Computed values

## In4AlSb3P2 [Cm]
PET-OMAD-S (machine-learned potential) results
remark: without LO-TO splitting
highest optical phonon frequency at Γ: 400 cm⁻¹

## Ag4SrSb2 [R-3m], same cell size and shape as Ag4SrAs2
r2SCAN+SOC results
DOS near E_F (about ±0.2 eV): 0.153 states/eV per atom

## Ti2CuPd5 [I4/mmm]
WC results
magnetic moment per atom: 0.12 μB/atom

## In4GaN2Sb3 [R3m]
optB88-vdW results
remark: doubtful: it includes the strain energy of another functional's geometry
formation enthalpy: 0.24 eV/atom

## Ge3Si6C [Cm]
DFT-PBEsol results
compression modulus: 96 GPa

## Ir5Rh3 [P4/mmm]
PBEsol+SOC results
DOS near E_F (about ±0.2 eV): 1.024 states/eV per atom

## Na3Li3H4At2 [C222]
DFT-r2SCAN results
mean electronic dielectric constant ε_∞: 3.906
polarization-averaged long-wavelength refractive index: 1.976

## AlSb [P63/mmc], -2% biaxial strain in the (0001) plane
MACE-MPA-0 (machine-learned potential) results
volume: 23.4 Å³ per atom
measured: unstrained AlSb (F-43m): volume = 28.86 Å³/atom (diffraction)

## PbTa2O6 [C2/m]
DFT-PBEsol results
wavenumber of the lowest-lying optical phonon at the Brillouin zone centre (negative if imaginary): 46.86 cm⁻¹
mean electronic dielectric constant ε_∞: 4.849
polarization-averaged long-wavelength refractive index: 2.202

## rock-salt InN [Fm-3m], -1% uniaxial strain along [111]
DFT-HSE06 results
computed bandgap energy: 1.07 eV
measured: unstrained InN (P63mc): band gap = 0.7 eV (approximate)

## NiPSe3 [C2/m], +2.4% biaxial strain in the (001) plane
r2SCAN+rVV10 results
remark: not the ground state
lattice parameter a: 6.290 Å
unit cell dimension b: 10.89 Å
unit-cell parameter c: 6.857 Å
density: 4.845 g cm⁻³
average nearest-neighbor distance: 2.289 Å
shortest center-to-vertex distance in the Se coordination polyhedron: 2.225 Å
measured: NiPSe3 (C2/m): a = 6.13, b = 10.617, c = 6.868 Å (295 K, powder X-ray diffraction, on the paper's own axes)

## Co6Zn3Si2Ge [Cmmm], under biaxial strain of +2% in the (001) plane, other dimensions fixed
HSE12 results
computed bandgap energy: 0.00 eV

## SrZrTeO6 [P312]
MACE-MPA-0 (machine-learned potential) results
wavenumber of the lowest-lying optical phonon at the Brillouin zone centre (negative if imaginary): 93.19 cm⁻¹

## ZrTiAg [I4mm]
PET-OMat-S (machine-learned potential) results
volume: 19.4 Å³ per atom

## In2B2PSbAs2 [Pm]
AM05 results
formation enthalpy: 0.23 eV/atom

## In3AlAs2Sb2 [Pmm2], +2% uniaxial strain parallel to [010]
DFT (LDA) results
strain energy: 2.543 meV/atom
uniaxial stress (+ tensile, − compressive): 1.396 GPa

## Ga4PAs2Sb [I-4], -2% uniaxial strain parallel to [110]
DFT-PBEsol results
computed minimum direct energy gap: 0.314 eV

## Pb5Si3 [Cm], same cell size and shape as Sn5Si3
PET-OMAD-S (machine-learned potential) results
remark: without LO-TO splitting
highest optical phonon frequency at Γ: 337 cm⁻¹

## Hg2SeTe [P3m1]
MACE-MPA-0 (machine-learned potential) results
remark: without LO-TO splitting
highest optical phonon frequency at Γ: 152 cm⁻¹

## YZrB4 [Immm]
DFT-r2SCAN results
lattice parameter a: 3.225 Å
unit cell dimension b: 5.601 Å
unit-cell parameter c: 7.408 Å
density: 5.544 g cm⁻³
average nearest-neighbor distance: 2.116 Å

## SrCaAu2Sb2 [Cm]
AM05 results
DOS near E_F (about ±0.4 eV): 0.298 states/eV per atom

## Mg2CdZnO4 [P3m1]
PET-OMat-S (machine-learned potential) results
elastic stiffness constant C44: 35.86 GPa
Voigt-Reuss-Hill Poisson ratio ν_VRH: 0.344
polycrystalline longitudinal sound velocity: 5.965 km s⁻¹
shear sound speed (polycrystalline): 2.911 km s⁻¹
Debye temperature from elastic constants: 410.0 K

## TaPdCu [P-6m2]
r2SCAN+rVV10 results
in-plane ρ_0 × λ (⊥ c): 9.215 10⁻¹⁶ Ω m²
bulk resistivity × MFP, c direction: 6.327 10⁻¹⁶ Ω m²

## K2CrH5 [P4/mmm]
WC results
largest atomic spin magnetic moment: 2.686 μB

## La2Rh3Zn [R-3m]
AM05+SOC results
DOS near E_F (about ±0.2 eV): 0.488 states/eV per atom

## SnCd2Zn2Te5 [R3m]
DFT-r2SCAN results
electron effective mass: 0.73 m₀

## BaSrTe2 [R-3m], +3% uniaxial strain along [11-20], other dimensions held
DFT-PBEsol results
strain energy: 6.007 meV/atom
uniaxial stress (+ tensile, − compressive): 1.606 GPa

## Pb5S2Se3 [R3m]
TM results
volume: 34.8 Å³ per atom

## AuSbO4 [I-4]
mBEEF results
electron effective mass: 0.53 m₀

## MnGa4 [Pnnm]
r2SCAN+SOC results
remark: not the ground state
magnetic moment per atom: 0.72 μB/atom

## LiAgAl2Se4 [I-42m]
DFT (LDA) results
remark: doubtful: it includes the strain energy of another functional's geometry
formation enthalpy: -0.79 eV/atom

## Li3InMn4Sn4 [I4mm]
MACE-MPA-0 (machine-learned potential) results
formation enthalpy: 0.01 eV/atom